Computed values

tetragonal PrNiO2 (P4/mmm) was studied in DFT-PBEsol, where its lattice constant a equals 3.846 Å, its c lattice constant equals 3.199 Å, its density ρ equals 8.127 g/cm³, its average distance from each atom to its closest neighbor equals 2.068 Å and its mean bond length at the O site for 2-fold coordination equals 1.923 Å. Experimentally, PrNiO2 (P4/mmm) has a = 3.94, c = 3.284 Å (infinite-layer tetragonal, 300 K, powder XRD).
MgCd6SeTe6 (R3m) was studied in DFT-r2SCAN, where its lattice constant a equals 4.580 Å and its c lattice constant equals 78.56 Å.
tetragonal YSi3 (I4/mmm) was studied in DFT-r2SCAN, where its lattice constant a equals 7.211 Å and its c lattice constant equals 10.86 Å.
L12 TiIr3 (Pm-3m) was studied in DFT-r2SCAN, where its lattice constant a equals 3.851 Å, its density ρ equals 18.16 g/cm³, its average distance from each atom to its closest neighbor equals 2.723 Å and its closest atom–atom distance equals 2.723 Å. Experimentally, it has a = 3.85 Å (AuCu3 type).
Within DFT-r2SCAN, a Mn-on-vanadium substitution (Mn_V) in tetragonal CsV2S2O (P4/mmm) (1 of 8 replaced) is found to have a lattice constant a of 3.981 Å, a c lattice constant of 7.591 Å, an average nearest-neighbor distance at the 2-coordinate dopant site of 2.049 Å and an atomic volume change ΔΩ/Ω0 of 0.832 %.
Within r²SCAN+D3(BJ), a Cl-on-Se substitution (Cl_Se) in monoclinic CdHg2S2Se (C2) (1 of 4 replaced) is found to have a lattice constant a of 6.952 Å, a b-axis lattice constant of 4.156 Å, a c lattice constant of 9.801 Å, an average nearest-neighbor distance at the 2-coordinate dopant site of 2.678 Å and an atomic volume change ΔΩ/Ω0 of -2.899 %.
Within DFT-r2SCAN, spinel SnGe2N4 is found to have a lattice constant a of 8.508 Å.
A Co-on-Mn substitution (Co_Mn) (3-fold site) in cubic Mn23C6 (Fm-3m) (1 of 23 replaced) was studied in DFT-PBEsol (remark: doubtful), where its lattice constant a equals 10.23 Å, its average nearest-neighbor distance at the 3-coordinate dopant site equals 2.033 Å and its atomic volume change ΔΩ/Ω0 equals -0.473 %.
Within DFT-r2SCAN, triclinic Ni3Sn2Sb2 (P1) is found to have a lattice constant a of 4.044 Å, a b-axis lattice constant of 5.275 Å and a c lattice constant of 6.425 Å.
Al6As5Sb (R3) was studied in DFT-r2SCAN, where its lattice constant a equals 7.036 Å and its c lattice constant equals 20.06 Å.
Within DFT-PBEsol, a Mo-on-Mn substitution (Mo_Mn) (site 3 of 3) in cubic Mn7Fe9 (Pm-3m) (1 of 14 replaced) is found to have a lattice constant a of 5.579 Å, an average nearest-neighbor distance at the 8-coordinate dopant site of 2.459 Å and an atomic volume change ΔΩ/Ω0 of 1.599 %.
A Cu-on-Ru substitution (Cu_Ru) in tetragonal CaRu2Zn2B (P4/mmm) (1 of 8 replaced) was studied in DFT-r2SCAN, where its lattice constant a equals 4.159 Å, its c lattice constant equals 5.443 Å, its average nearest-neighbor distance at the 2-coordinate dopant site equals 2.093 Å and its atomic volume change ΔΩ/Ω0 equals -0.467 %.
cubic Ta3Co (Pm-3n) was studied in DFT-r2SCAN, where its lattice constant a equals 5.050 Å.
Within DFT-r2SCAN, MgPdF4 (Cmmm) is found to have a lattice constant a of 6.520 Å, a b-axis lattice constant of 6.712 Å, a c lattice constant of 3.390 Å, a density ρ of 4.627 g/cm³, an average distance from each atom to its closest neighbor of 1.986 Å and a closest atom–atom distance of 1.931 Å.
Cu substituting for Pd in δ-Pd2Al3 (P-3m1) (1 in 18) was studied in DFT-r2SCAN, where its lattice constant a equals 4.216 Å, its c lattice constant equals 5.146 Å, its average nearest-neighbor distance at the 11-coordinate dopant site equals 2.665 Å and its atomic volume change ΔΩ/Ω0 equals -0.371 %.
monoclinic Hf4Ti2Al3C3 (C2/c) was studied in DFT-r2SCAN, where its lattice constant a equals 9.601 Å, its b-axis lattice constant equals 5.546 Å and its c lattice constant equals 14.42 Å.